Simulation summary

In the lab, AuSn4 (Aea2) shows a volume of 24.84 Å³/atom (diffraction). r2SCAN+rVV10 gives eta-AuSn₄ (space group Ccce, orthorhombic) an average volume per atom of 25.0 Å3/atom. r2SCAN+rVV10 predicts that Cs₁₂Ag₅BiCuV₅Te₂₄ (space group P1, triclinic) has an average volume per atom of 39.0 Å3/atom. r2SCAN meta-GGA predicts that MgGaBr₃ (space group Pnma, orthorhombic) has an average volume per atom of 28.8 Å3/atom. In the lab, V2O5 (Pmmn) shows a volume of 12.91 Å³/atom (diffraction). r2SCAN+D4 predicts that V₂O₅ (space group C2/m, monoclinic) has an average volume per atom of 13.5 Å3/atom. HSE06 hybrid DFT gives CuZn2AlS4 (space group I-42m) an average volume per atom of 19.3 Å3/atom. DFT (PBEsol) predicts that Hf5Te4 (space group I4/m) has an average volume per atom of 23.3 Å3/atom. r2SCAN meta-GGA predicts that Ce₇BiO₁₆ (space group Fm3̄m, cubic) has an average volume per atom of 13.4 Å3/atom. r2SCAN+rVV10 gives La₂OS₂ (space group R3̄m, rhombohedral) an average volume per atom of 24.5 Å3/atom. r2SCAN+rVV10 gives TlGa(SO₄)₂F₂ (space group P2₁/c, monoclinic) an average volume per atom of 12.6 Å3/atom. r2SCAN+rVV10 predicts that Bi8W7Se8S18 (space group P3) (no spin) has an average volume per atom of 24.2 Å3/atom. r2SCAN+rVV10 gives MoSi₆PSe₈S₈ (space group P1, triclinic) an average volume per atom of 24.4 Å3/atom. r2SCAN+rVV10 predicts that NaLi₅Mo₂Te₃Se₄ (space group P312, trigonal) has an average volume per atom of 21.8 Å3/atom. r2SCAN meta-GGA gives TaMoC₂ (space group P4/mmm, tetragonal) an average volume per atom of 10.8 Å3/atom. r2SCAN meta-GGA predicts that ordered Ca₂Mg₁.₅Cd₁.₅AgAs₄ (space group P3m1, trigonal) has an average volume per atom of 23.3 Å3/atom. r2SCAN meta-GGA predicts that Mg₃Ni₂ (space group Cmmm, orthorhombic) has an average volume per atom of 16.1 Å3/atom. r2SCAN meta-GGA gives Al₂WO₆ (space group P3̄1m, trigonal) an average volume per atom of 9.3 Å3/atom. r2SCAN meta-GGA gives ScNbSi₂O₈ (space group I4̄m2, tetragonal) an average volume per atom of 10.4 Å3/atom. r2SCAN meta-GGA gives K₂(NO₂)(NO₃) (space group Pmn2₁, orthorhombic) an average volume per atom of 16.9 Å3/atom. r2SCAN+U predicts that FeAl(AsO₄)₂ (space group C2, monoclinic) has an average volume per atom of 15.6 Å3/atom. HSE06 hybrid DFT gives Ba₂MgH₂O₂ (space group I4/mmm, tetragonal) an average volume per atom of 15.2 Å3/atom. optB86b-vdW gives CsTi₂Ta₂Ru₇Sb₆ (space group I4̄m2, tetragonal) an average volume per atom of 20.7 Å3/atom. HSE06 hybrid DFT gives Rb₃La₂Ta₃O₁₂ (space group Ia3̄d, cubic) an average volume per atom of 18.8 Å3/atom. r2SCAN meta-GGA gives Ce2AlN3 (space group C2/c) an average volume per atom of 14.7 Å3/atom. r2SCAN meta-GGA gives Ni4Cu2Be3Si3 (space group P63/mmc) an average volume per atom of 10.7 Å3/atom. r2SCAN meta-GGA predicts that Hf₇OsO₁₆ (space group P1, triclinic) has an average volume per atom of 11.0 Å3/atom. r2SCAN meta-GGA gives BeAs₂O₆ (space group P4₂/mnm, tetragonal) an average volume per atom of 8.5 Å3/atom. r2SCAN+U gives V₅O₁₂ (space group P2₁/c, monoclinic) an average volume per atom of 14.7 Å3/atom. r2SCANh predicts that USc₆C₆ (space group R3̄, rhombohedral) has an average volume per atom of 14.6 Å3/atom. r2SCAN meta-GGA predicts that La₄FeCo₃Si₄ (space group P4̄2m, tetragonal) has an average volume per atom of 20.1 Å3/atom. r2SCAN meta-GGA predicts that CaIr₂Be₂ (space group I4/mmm, tetragonal) has an average volume per atom of 15.1 Å3/atom. DFT (PBEsol) predicts that CaRh₂Zn₃ (space group P6/mmm, hexagonal) has an average volume per atom of 16.6 Å3/atom. Experimentally, Na3BN2 (P21/c) has a volume of 13.87 Å³/atom (diffraction). r2SCAN meta-GGA predicts that Na₃BN₂ (space group P2₁/c, monoclinic) has an average volume per atom of 13.6 Å3/atom.